Simulation summary

Calculations on hexagonal C1 Mo8 N5 Pd4 (P-6m2) with r²SCAN yield a calculated density of 9.95 g cm⁻³, a formation energy with respect to competing phases of 45 meV/atom, an E_coh of 5.47 eV/atom and a N(E_F) of 0.59 per eV per atom.
Calculations on a (11-1)-oriented surface of monoclinic Bi11 Ca1 Cu12 Gd1 S36 Sr11 (Pm) with r²SCAN (remark: perhaps lowered by a distortion) yield an E_surf of 0.46 J m-2.
With r²SCAN, we obtain for triclinic La1 Mo1 O28 Si8 Y6 (P1) (remark: the magnetic order is undecided) a total magnetic moment per atom of 0.07 Bohr magnetons per atom.
With learned potential, on a structure that it relaxed and DFT didn't, we obtain for a (0001)-oriented surface of rhombohedral Bi3 In4 Ni6 Sn1 (R3m) (slab: large) an E_ads(C) from an ML potential on its own relaxed geometry without DFT relaxation of 3.42 eV, a MLIP adsorption energy of CH3 at the MLIP-relaxed geometry, without DFT relaxation of 0.70 eV and a MLIP adsorption energy of C relative to that of CH3 (MLIP-relaxed structure, no DFT relaxation) of 2.72 eV.
Calculations on rhombohedral Co2 Th1 (R-3m) with r²SCAN yield a mean atomic volume of 16.2 Å^3/atom.
Calculations on trigonal Cr3H3SiCO6 (P-3) with r2SCAN+U+rVV10 yield a calculated energy band gap of 3.03 eV.
With r2SCAN+U, we obtain for rhombohedral Cu3 O4 V1 (R3c) a calculated density of 5.08 g cm⁻³ and a formation energy with respect to competing phases of 76 meV/atom.
Calculations on a (001)-oriented surface of tetragonal Al2 Ru2 Sc1 (I4/mmm) (sites: 2) with the study of adsorption in the RPA (on RPBE's orbitals and structures) yield a RPA energy of atop CO relative to its most stable non-atop site of -0.49 eV.
With a search for hops corrected in HSE06 (with a learned potential, which alone relaxed some or all structures), we obtain for tetragonal F2 Mn1 (I41/amd) (ion: F, by: vacancy, directions: 1) an E_m(V_F) along the lowest-barrier path (HSE06) of 0.11 eV.
Calculations on KIr4GaAl2Ge (P4/nmm) with r2SCAN+rVV10 yield a bulk elastic modulus of 60 GPa.
Calculations on La2O(O2)2 (C2/m) (no spin) with r²SCAN yield a calculated density of 5.91 g cm⁻³ and an E_coh of 5.78 eV/atom.
With r²SCAN, we obtain for tetragonal C1 Ni2 Si2 Th1 (I4/mmm) a total magnetic moment per atom of 0.00 Bohr magnetons per atom.
With r2SCAN+U, we obtain for tetragonal Al1 La1 O6 Sr1 V1 (I-4m2) a maximum magnetic moment on an individual atom of 0.76 μ_B, a saturation magnetization of 0.00 T and an energy gain of the FM state over the most stable alternative spin configuration of -8.8 meV per magnetic atom.
Calculations on tetragonal Sb2 V4 Zn1 (I4/mcm) with r2SCAN+rVV10 yield an E_f of -0.19 eV/atom.
Calculations on ZnRe2N4 (P63/mmc) with r²SCAN yield a calculated energy band gap of 0.38 eV.
With r2SCAN+rVV10, we obtain for trigonal Cu1 O4 Sc1 Zn2 (P-3m1) a calculated density of 5.18 g cm⁻³, a formation energy with respect to competing phases of 16 meV/atom and an E_coh of 5.03 eV/atom.
Calculations on β-V2O5 with r2SCAN+D4 yield an exfoliation energy per unit area of 20.2 meV Å⁻².
Calculations on tetragonal Hf1 In1 Pt5 (P4/mmm) with DFT-LDA yield a mean atomic volume of 16.9 Å^3/atom.
With HSE, we obtain for monoclinic Cr1 O6 W1 (P21/c) a calculated minimum direct band gap of 3.41 eV and a calculated band gap with SOC of 3.34 eV.
With r2SCAN+rVV10, we obtain for rhombohedral C1 F6 O2 Te1 (R-3) a total magnetic moment per atom of 0.00 Bohr magnetons per atom.
Calculations on trigonal Al2 Ca1 S4 (P-3m1) with HSE yield a calculated minimum direct band gap of 2.69 eV. In the lab, Al2 Ca1 S4 (Fddd) shows a band gap of 4.83 eV (single crystal, 13 K, optical absorption).
With r²SCAN, we obtain for Si9O4N6 (Cm) a mean atomic volume of 13.1 Å^3/atom.
Calculations on the (010) surface of Cd6(SH)S5Cl (Pmc21) with r2SCAN+rVV10 yield an IE (semilocal DFT) of 7.66 eV and a CBM depth below vacuum (semi-local functional) of 5.92 eV.
Calculations on orthorhombic Co4 Ni1 Te10 (Pnnm) with r²SCAN yield an E_f of -0.16 eV/atom.